{"formula": "Cs2Sc6Te9", "sg": "P-62m", "xc": "r2SCAN+rVV10", "bulk modulus B_0 [GPa]": 33}
{"formula": "NbZr2ScN4", "sg": "I-4m2", "xc": "r²SCAN", "bulk modulus B_0 [GPa]": 265}
{"formula": "HfSrGe2O7", "sg": "C2", "xc": "r2SCAN+rVV10", "bulk modulus B_0 [GPa]": 118}
{"formula": "Ga2Pt3K", "sg": "P6/mmm", "xc": "r²SCAN", "bulk modulus B_0 [GPa]": 127}
{"formula": "Mn11Ge8", "sg": "Pnma", "xc": "r²SCAN", "bulk modulus B_0 [GPa]": 81}
{"formula": "Pt7Ta", "sg": "P4/mmm", "xc": "r²SCAN", "bulk modulus B_0 [GPa]": 276}
{"formula": "Ti3C2S2", "sg": "R-3m", "xc": "r²SCAN", "bulk modulus B_0 [GPa]": 70}
{"formula": "PtNiSi4", "sg": "P4/mmm", "xc": "r²SCAN", "bulk modulus B_0 [GPa]": 162}
{"formula": "Ta14W2Sb", "sg": "I4/mmm", "xc": "r2SCAN+rVV10", "bulk modulus B_0 [GPa]": 215}
{"formula": "Hf2InGeTe2", "sg": "P-4m2", "xc": "r2SCAN+rVV10", "bulk modulus B_0 [GPa]": 101}
{"formula": "SnNiCo", "sg": "P63/mmc", "xc": "r²SCAN", "bulk modulus B_0 [GPa]": 150}
{"formula": "Hg13Te2", "sg": "P-3m1", "xc": "r2SCAN+rVV10", "bulk modulus B_0 [GPa]": 23}
{"formula": "PaO(CO3)(OH)", "sg": "P21", "xc": "r2SCAN+rVV10", "bulk modulus B_0 [GPa]": 76}
{"formula": "CoTe3", "sg": "Im-3", "xc": "r²SCAN", "bulk modulus B_0 [GPa]": 55}
{"formula": "Sc6Cs3S10", "sg": "Pm", "xc": "r2SCAN+rVV10", "bulk modulus B_0 [GPa]": 43}
{"formula": "Ca2AlV2O9", "sg": "P21/m", "xc": "r2SCAN+U", "bulk modulus B_0 [GPa]": 73}
{"formula": "Al3GeTe2", "sg": "P3m1", "xc": "r²SCAN", "bulk modulus B_0 [GPa]": 24}
{"formula": "Ca3Cd2As4", "sg": "C2/m", "xc": "r2SCAN+rVV10", "bulk modulus B_0 [GPa]": 53}
{"formula": "MgGeO3", "sg": "R3c", "observed": "bulk modulus 213 GPa (powder, X-ray diffraction in a diamond-anvil cell to 10 GPa)", "xc": "r²SCAN", "bulk modulus B_0 [GPa]": 206}
{"formula": "Sc2AsP", "sg": "Fd-3m", "xc": "r²SCAN", "bulk modulus B_0 [GPa]": 97}
{"formula": "Pt6LaSrP2", "sg": "P4/nmm", "xc": "r²SCAN", "bulk modulus B_0 [GPa]": 150}
{"formula": "YLaGe2O7", "sg": "Imma", "xc": "r²SCAN", "bulk modulus B_0 [GPa]": 202}
{"formula": "ordered CuIn0.5Al0.5SeS", "sg": "P1", "xc": "r²SCAN", "bulk modulus B_0 [GPa]": 73}
{"formula": "MoVLiS4", "sg": "Pmma", "xc": "r²SCAN", "bulk modulus B_0 [GPa]": 65}